crystal & symmetry & case & theory & remark & result & lab value \\
\hline
BiSbSe$_{3}$ & Pnma, No. 62 & (1 0 0)-oriented surface, d$_{slab}$ = 5.8 Å & DFT-PBE & - & nearest-neighbor distance averaged over all atoms 2.709 Å; slab thickness between the outermost nuclei 5.452 Å; shortest interatomic distance d$_{min}$ 2.582 Å & - \\
Pb$_{5}$S$_{4}$Te & I4/m, No. 87 & (1 1 0)-oriented surface, d$_{slab}$ = 20.1 Å & HSE06@PBE & - & computed minimum vertical band gap 1.026 eV & - \\
Y3BiO4SeS & Amm2 & - & DFT-PBEsol & - & harmonic mean of the directional hole effective masses 1.360 m_e; Voigt–Reuss–Hill shear modulus 28.05 GPa; Young's modulus E in the Hill approximation 76.17 GPa; maximum zone-centre phonon frequency ω$_{max}$ of the modelled cell 599.6 1/cm; isotropic Poisson ratio (VRH) 0.358; polycrystalline longitudinal elastic wave velocity v$_{l}$ 4.460 km/s & - \\
AlAs$_{2}$In$_{4}$P$_{3}$ & Cm, No. 8 & - & DFT-PBEsol & - & lowest Γ-point phonon frequency excluding acoustic modes (imaginary reported as negative) 49.35 1/cm & - \\
Al$_{2}$GaInSe$_{3}$Te & Cm, No. 8 & - & r²SCAN+D3(BJ)-ATM & - & computed minimum vertical band gap 1.672 eV & - \\
Br$_{3}$Cs$_{2}$I$_{3}$Mg$_{2}$ & P-6m2, No. 187 & - & PBE0@PBE & - & computed energy gap 5.33 eV & - \\
As$_{2}$Fe$_{3}$Ni & Pmn2$_{1}$, No. 31 & - & MACE-MPA-0 (machine-learned potential) & - & B$_{0}$ 128 GPa & - \\
FeNiSn$_{2}$ & P6/mmm, No. 191 & - & DFT (LDA) & - & atomic volume 16.5 Å3/atom & - \\
IrIn2 & Fddd & (010) surface, 10.0 Å film & DFT (LDA) & - & D(E) averaged from about 0.2 eV below to about 0.2 eV above E$_{F}$ 0.593 states/eV per atom & - \\
BrPV & P6$_{3}$mc, No. 186 & two-dimensional crystal, 4-layer slab & PBE+D3(BJ) & - & computed energy gap 0.00 eV & - \\
SSe$_{7}$Sn$_{4}$ & R3m, No. 160 & - & PET-MAD-S 1.6 (machine-learned potential) & - & polycrystalline transverse sound velocity 2.042 km/s; Debye temperature from elastic constants 226.4 K & - \\
Au$_{2}$CuSn$_{3}$ & R-3c, No. 167 & In-on-Au substitution ($\mathrm{In_{Au}}$), dopant: In, 12.5% & DFT-PBEsol & - & D(E) averaged from about 0.4 eV below to about 0.4 eV above E$_{F}$ 0.363 states/eV per atom & - \\
tetragonal HfO$_{3}$Sr & I4/mcm, No. 140 & (1 0 0)-oriented surface, d$_{slab}$ = 8.6 Å & DFT-PBE & - & conduction band minimum below the vacuum level 1.76 eV & - \\
I$_{4}$SSb$_{4}$Se$_{3}$ & Pm, No. 6 & - & DFT-PBEsol & - & atomic volume 33.0 Å3/atom & - \\
cubic perovskite F$_{3}$KMg & - & - & DFT-PBE & - & formation energy -3.27 eV per atom & - \\
gamma-brass Au$_{5}$Cd$_{8}$ & - & Zn-on-Au substitution ($\mathrm{Zn_{Au}}$) (13-fold site), substituted fraction x = 1/10 & DFT (r2SCAN) & doubtful & D(E) averaged from about 0.4 eV below to about 0.4 eV above E$_{F}$ 0.154 states/eV per atom & - \\
AlCu$_{3}$ & P2$_{1}$/m, No. 11 & - & r²SCAN+D4 & - & D(E) averaged from about 0.4 eV below to about 0.4 eV above E$_{F}$ 0.262 states/eV per atom & - \\
Mo$_{4}$S$_{6}$SeTe & - & two-dimensional crystal & GFN1-xTB (tight binding) & - & harmonic mean of the directional hole effective masses 2.982 m_e & - \\
Si$_{4}$TiV & F222, No. 22 & - & SevenNet-0 (machine-learned potential) & - & lowest Γ-point phonon frequency excluding acoustic modes (imaginary reported as negative) 147.8 1/cm & - \\
Ga$_{4}$In$_{2}$PSb$_{5}$ & Pm, No. 6 & - & DFT-PBE & - & cell parameter a 7.653 Å; lattice parameter b 4.406 Å; lattice parameter c 10.84 Å & - \\
Br$_{3}$Cr & - & two-dimensional crystal & WC & - & maximum local spin moment 2.735 Bohr magnetons & - \\
InAlO3 & C2/m & - & DFT-PBE & - & formation energy -2.24 eV per atom & - \\
marcasite-type FeSe2 & Pnnm & (010) surface, 14.5 Å film & DFT-PBE & doubtful & surface energy per unit area 0.94 J m⁻² & - \\
Bi$_{2}$FeLaO$_{6}$ & R3, No. 146 & - & DFT-PBEsol & - & cell parameter a 5.911 Å; lattice parameter c 14.58 Å & - \\
F$_{2}$N$_{2}$SiZr & - & (010)-cut slab, with a thickness of about 7 Å, orientation given in the ordered crystal's own axes & DFT (LDA) & - & valence band maximum below the vacuum level 6.07 eV & - \\
Lu$_{2}$NbO$_{8}$Ta & P2, No. 3 & neutral antisite Nb on the Lu sublattice ($\mathrm{Nb_{Lu}}$) (site 2 of 2), 24-atom supercell, elemental reference states & DFT-PBEsol & - & formation energy 4.90 eV & - \\
CdCl$_{2}$ & R-3m, No. 166 & - & hybrid DFT (HSE06) & - & computed energy gap 4.62 eV & band gap = 6.4 eV (single crystal, near-normal-incidence reflectance) \\
OsSSb & P2$_{1}$/c, No. 14 & - & DFT-PBEsol & - & computed energy gap 1.15 eV & band gap = 1.2 eV (thermal gap, from data above 700 K, resistivity vs temperature) \\
low cristobalite (O$_{2}$Si) & - & neutral Si vacancy defect ($\mathrm{v_{Si}}$), calculated in a cell of 24 atoms & DFT-PBEsol & - & mean outward NN displacement Δr around the defect -0.212 Å; maximum host-atom displacement Δr$_{max}$ 0.564 Å & - \\
AlB3N4 & - & sheet & DFT-PBEsol & - & formation energy -0.98 eV per atom & - \\
TaSnS2Se2 & Pm & - & r²SCAN+SOC & - & D(E) averaged from about 0.4 eV below to about 0.4 eV above E$_{F}$ 0.309 states/eV per atom & - \\
HfZrN2 & P4/mmm & - & DFT-PBEsol & - & Debye temperature from elastic constants 575.3 K & - \\